Computed values

Q: What does GGA-PBEsol give for TaNa3Se2Po2 (Fmm2, orthorhombic)?
A: The wavenumber of the lowest-lying optical phonon at the Brillouin zone centre (negative if imaginary) is 43.94 cm^-1.

Task: estimate the GGA-PBEsol result for GaSi2Ge (R3m, rhombohedral).
Answer: E_f 0.29 eV/atom

Task: estimate the ωB97X result for LaBaNO (R3m, rhombohedral) (+1% biaxial strain parallel to (10-10)).
Answer: calculated band gap 6.69 eV

Task: estimate the BEEF-vdW result for VZr2Se6 (P-31m).
Answer: atomic volume 25.9 Å^3/atom

In experiments on unstrained NbGaO4 (C2), the volume is 12.59 Å³/atom (diffraction).
Task: estimate the r²SCAN result for NbGaO4 (C2/m, monoclinic) (+1.5% biaxial strain parallel to (001)).
Answer: atomic volume 12.7 Å^3/atom

Task: estimate the r²SCAN+SOC result for AlSc2Si2 (Immm, orthorhombic).
Answer: E_f -0.74 eV/atom

Q: What does LDA give for SrNaSb (F-43m, cubic)?
A: The electron effective mass is 0.17 m_e.

Task: estimate the MS-B86bl result for BiTeSe (C2/m, monoclinic).
Answer: atomic volume 32.4 Å^3/atom

Task: estimate the MS1 result for Mg6TiO8 (Fm-3m) (-0.75% uniaxial strain along [001]).
Answer: energy relative to the unstrained structure 0.410 meV/atom and σ (uniaxial, tension positive) -1.570 GPa

Q: What does GGA-PBEsol give for SrMg2S3 (P-3m1, trigonal) (remark: without LO-TO splitting)?
A: The highest-frequency Γ mode without LO–TO splitting is 354 cm^-1.

Task: estimate the MS2 result for ordered In0.2Al0.8Sb0.2As0.8 (R3m, rhombohedral).
Answer: atomic volume 25.2 Å^3/atom

Task: estimate the HSE06 result for Sc2LaN (R-3m, rhombohedral) (in the unit cell of YSc2N).
Answer: calculated band gap 0.00 eV

Task: estimate the GGA-PBEsol result for BiIn2Se (R-3m, rhombohedral).
Answer: N(E) within ~0.2 eV of EF 0.419 states/eV per atom, average Fermi velocity 8.704 10⁵ m/s, Hill-averaged shear modulus GH 16.61 GPa, Young's modulus (Voigt–Reuss–Hill average) 45.13 GPa, C11 74.24 GPa and C12 40.03 GPa

Q: What does BEEF-vdW give for PtRu3La2 (R-3m, rhombohedral)?
A: The E_f is -0.44 eV/atom.

Q: What does DD-RSH-CAM give for Al5GaN6 (P3m1, trigonal) (under uniaxial strain of -3% in the [0001] direction, other dimensions fixed)?
A: The calculated minimum direct energy gap is 5.662 eV.

Task: estimate the HSE06 result for BeKP (P-6m2, hexagonal).
Answer: calculated minimum direct energy gap 2.015 eV, Hill-averaged shear modulus GH 36.65 GPa, Young's modulus (Voigt–Reuss–Hill average) 87.83 GPa, C11 142.4 GPa, C12 31.38 GPa and C13 7.41 GPa

Task: estimate the HSEsol+SOC result for BaLu2O3 (P-3m1).
Answer: C33 170.4 GPa, C44 75.23 GPa, ν_VRH 0.155, speed of sound (longitudinal, polycrystalline) 4.054 km s⁻¹, transverse acoustic velocity vT in polycrystalline form 2.590 km s⁻¹ and θD^el 343.9 K

Q: What does PET-OMat-S+D3(BJ) (machine-learned potential) give for CdSrAsI (R-3m, rhombohedral) (remark: without LO-TO splitting)?
A: The highest-frequency Γ mode without LO–TO splitting is 177 cm^-1.

Q: What does LDA (VWN) give for W4TiSc (F-43m, cubic)?
A: The calculated band gap is 0.00 eV.

Q: What does PET-MAD-S 1.6+D3(BJ) (machine-learned potential) give for RbCs4AuP2 (R-3m)?
A: The wavenumber of the lowest-lying optical phonon at the Brillouin zone centre (negative if imaginary) is 29.32 cm^-1.

Task: estimate the r²SCAN+D3(BJ) result for CaZrIr2Al (I-4m2).
Answer: ρλ figure of merit for c-axis transport 15.16 10⁻¹⁶ Ω m²

Experimentally, CuAu3 (Pm-3m) has a resistivity of 3.7 μΩ cm (ordered L1_2, 298 K, phonon part only, residual resistivity subtracted).
Q: What does GGA-PBEsol give for L12-ordered CuAu3?
A: The bulk resistivity at room temperature is 4.9 μΩ·cm.

Task: estimate the GGA-PBEsol result for In4CsI5 (I4/m, tetragonal).
Answer: atomic volume 42.6 Å^3/atom

Task: estimate the GGA-PBEsol result for PtV6Si (Pm-3, cubic).
Answer: bulk modulus 225 GPa